DFT results

SmAlO3 perovskite / DFT (r2SCAN) (remark: 4f moments left out) / magnetic moment: 0.00 Bohr magnetons per atom
MgCd3S4 [P-43m] / full matrix elements in PBEsol, on HSE06's bands / electron mobility calculated with full electron–phonon matrix elements: 290 cm2/V·s / μh from full matrix elements: 22 cm2/V·s
CuZnW2O8 [P-1] / DFT (r2SCAN) (remark: the magnetic order is undecided) / magnetic moment: 0.08 Bohr magnetons per atom
Ba2CaGe2N2 [P21/m], elements: Ba and Ca / DFT (r2SCAN) / lowest Ba–Ca antisite pair formation energy: 0.30 eV
Ni3RhSi4 [P21/m] / DFT (r2SCAN) / magnetic moment: 0.00 Bohr magnetons per atom
MgSn2O3 [Cmcm] / DFT (r2SCAN) / volumetric mass density: 5.20 g/cc / formation energy with respect to competing phases: 122 meV/atom / cohesive energy Ec: 4.60 eV atom⁻¹
LiAlTe2 [I-42d] / phonons at Γ and the response to a field (r2SCAN) / ε_static as supplied to AMSET: 7.7 / effective polar-optical-phonon (POP) energy: 40 meV
Na2Ti3O7 [P21/m], (001) surface / DFT (r2SCAN) / surface energy γ: 0.63 J/m²
Ba2Sn2Bi [Immm] / r2SCAN+rVV10 / formation energy per atom: -0.75 eV atom⁻¹
cubic CdO2 [Pa-3], (511) surface / DFT (r2SCAN) (remark: may be polar) / surface energy γ: 0.84 J/m²
HgSnS3 [P21/m] / hybrid DFT (HSE06) / calculated bandgap energy: 1.21 eV
Sr2Ge3 [Cmcm], (101) surface plane / DFT (r2SCAN) / electron work function: 3.24 eV
MgPd2Si [Fm-3m] / DFT (r2SCAN) / bulk modulus K: 146 GPa
La3GaO6 [Cmc21] / r2SCAN+rVV10, for one domain at 0 K / absolute value of the piezoelectric charge constant d33 along the c axis: 0.5 pC/N
Ti4Ga5 [I4/mmm], (301) surface plane / DFT (r2SCAN) / electron work function: 4.50 eV
SrNb2O6 [Pbcn], temperature: 300, mass of: Sr, mass: 40.1 / Boltzmann equation in the hybrid HSE06, with Sr's mass set to 40.1 / coherence fraction κC/κL at room temperature (HSE06 phonon BTE, one element's mass changed): 17.21 % / 4ph share of the total scattering rate of heat-carrying phonons at room temperature (HSE06 phonon BTE, mass substitution on one element): 6.6 % / phonon mean free path at 50% cumulative lattice thermal conductivity at room temperature (BTE, HSE06, one element's mass changed): 17.0 nm / a-axis phonon thermal conductivity κph at room temperature from HSE06 Boltzmann transport with one element's mass artificially changed: 2.64 W m-1 K-1 / BTE-calculated LTC along the b axis at room temperature using the HSE06 hybrid functional with one element assigned a different mass: 2.13 W m-1 K-1 / c-axis lattice thermal conductivity κl at room temperature from Boltzmann transport with the HSE06 hybrid functional and a modified mass for one element: 4.70 W m-1 K-1
ScHfTi2Sb2 [I4mm] / DFT (r2SCAN) / atomic volume: 20.6 Å³/atom
K2NaTlO3 [P21/c] / hybrid DFT (HSE06) / calculated bandgap energy: 2.66 eV
Fe3NiAs4 [Pm], compare: elements / DFT (LDA) / DFT-LDA atomic volume: 12.62 Å³/atom / energy of formation ΔEf (DFT-LDA): -0.334 eV atom⁻¹ / maximum local magnetic moment (LDA): 0.00 Bohr magnetons
K2SO3 [P-3m1] / r2SCAN+rVV10 / modulus of rigidity: 12 GPa / tensile modulus: 33 GPa
SrCu2O2 [I41/amd] / DFT (r2SCAN) / volumetric mass density: 5.61 g/cc / formation energy with respect to competing phases: 28 meV/atom / cohesive energy Ec: 4.57 eV atom⁻¹ [observed: density 5.54 g/cm³ (single crystal, X-ray density, X-ray diffraction)]
Fe2CoAl2B2 [Cmmm] / r2SCAN+DMFT at 600 K with a fixed double counting / sensitivity of the electrical resistivity to a factor-of-ten decrease in the assumed scattering rate: 32 % / paramagnetic-state electron thermal conductivity at 600 K from dynamical mean-field theory: 11.6 W m-1 K-1
Ho2MgGe2 [P4/mbm] / DFT (r2SCAN) / bulk resistivity at room temperature: 34.4 micro-ohm cm
Sr3As4 [Fdd2] / hybrid DFT (HSE06) / calculated minimum direct energy gap: 1.42 eV / calculated band gap with SOC: 1.15 eV
Mn3TeO6 [R-3] / r2SCANh / calculated minimum direct energy gap: 2.27 eV / calculated band gap with SOC: 2.28 eV / volumetric mass density: 5.38 g/cc / formation energy with respect to competing phases: 43 meV/atom [observed: optical gap 2.6 eV (from a plot for an indirect gap, at room temperature, by diffuse reflectance, on a powder), density 5.19 g/cm³ (Mg3TeO6 type, pycnometry)]
AlSiTe [R-3m] / hybrid DFT (HSE06) / calculated bandgap energy: 1.81 eV
ZnBeTe2 [P-4m2] / DFT (r2SCAN) / formation energy per atom: -0.50 eV atom⁻¹
CuMnO3F [C2/m] / r2SCAN+U+rVV10 / bulk modulus K: 183 GPa
Ba3ZnO4 [R-3c] / TASK / calculated bandgap energy: 3.45 eV
perovskite SmVO3 / r2SCAN+U / modulus of rigidity: 86 GPa / tensile modulus: 226 GPa
Zn2PbSiP4 [I-4] / hybrid DFT (HSE06) / HSE06 lattice thermal conductivity in the a direction at room temperature from the phonon BTE: 19.66 W m-1 K-1 / κ_lat along the b axis at room temperature from the phonon Boltzmann equation in HSE06: 19.66 W m-1 K-1 / κL along c at room temperature (HSE06, phonon BTE): 16.79 W m-1 K-1 / κ-weighted median phonon MFP (HSE06, BTE, 300 K): 430.9 nm / κL,avg (300 K, isotopically pure, BTE, HSE06): 19.10 W m-1 K-1 / 4ph share of the total scattering rate of heat-carrying phonons at room temperature (HSE06 phonon BTE): 8.6 %
Ba3Y4O9 [R32] / DFT (r2SCAN) / atomic volume: 17.1 Å³/atom